Simulation summary

intermetallic Ti₂IrAl₅ (space group C2/m, No. 12) was studied in DFT (r2SCAN), where its formation energy equals -0.45 eV per atom.

intermetallic Hf₂Ir₃Ni₄ (space group C2/m, No. 12) was studied in DFT (PBEsol), where its formation energy equals -0.38 eV per atom.

Within DFT (r2SCAN), yttrium disilicide (space group Cmcm, No. 63) is found to have a volume of 20.2 Å³ per atom. Experiment gives YSi2 (P6/mmm) a volume of 17.53 Å³/atom (diffraction).

TeSbCl (space group P3m1) was studied in r2SCAN+D3(BJ), where its formation energy equals -0.54 eV per atom.

Pb3HgZn3S7 (space group R3m) was studied in DFT (LDA), where its calculated smallest direct gap equals 0.839 eV.

ordered InAs₀.₄Sb₀.₆ (space group Immm, No. 71) (with the lattice vectors of In₅P₂Sb₃) was studied in DFT (PBEsol), where its density of states within about 0.2 eV of the Fermi level equals 0.532 states/eV per atom.

Within GLLB-SC, BiPSSr₄ (space group I4mm, No. 107) (under 3 GPa pressure) is found to have a calculated smallest direct gap of 1.982 eV.

Zr3Ga4 (space group Immm) (+1% biaxial strain in the (001) plane) was studied in DFT (r2SCAN), where its density of states within about 0.2 eV of the Fermi level equals 0.425 states/eV per atom, its energy relative to the unstrained cell equals 2.788 meV/atom and its mean in-plane stress, positive in tension equals 2.489 GPa.

Within hybrid DFT (HSE06), B₂BaBe₂F₂O₆Zn (space group P-3, No. 147) (under 4 GPa pressure) is found to have a calculated band gap of 7.47 eV.

Within DFT (PBEsol), the barium strontium gallium oxide Ba₂SrGaO (space group P4/mmm, No. 123) (remark: without LO-TO splitting) is found to have a highest zone-center phonon frequency of 246 cm⁻¹.

Within DFT (r2SCAN), KMnBiCl6 (space group P312) (no spin) is found to have an energy relative to the ferromagnetic start of 3601 meV per Mn atom.

Within PET-OMAD-S+D3(BJ) (machine-learned potential), As₇BiS₁₂ (space group Pm, No. 6) (under biaxial strain of +0.8% in the (010) plane) is found to have an energy relative to the unstrained cell of 0.485 meV/atom and a mean in-plane stress, positive in tension of 0.472 GPa.

Be₃Cd₃SeTe₅ (space group P3m1, No. 156) was studied in DFT (PBEsol), where its mean electron effective mass equals 0.14 electron masses.

K3Mg2F7 (space group I4/mmm) was studied in PET-MAD-S 1.6 (machine-learned potential), where its lowest optical phonon at the zone centre (negative if imaginary) equals 83.61 cm⁻¹.

Within hybrid DFT (HSE06), Br₂FeH₄O₂ (space group C2/m, No. 12) (up-up-down-down spin configuration) is found to have a net magnetic moment of 0.00 μB per atom.

Within hybrid DFT (HSE06), the strontium molybdenum oxide Sr₃MoO₆ (space group C2/m, No. 12) is found to have a calculated smallest direct gap of 3.855 eV.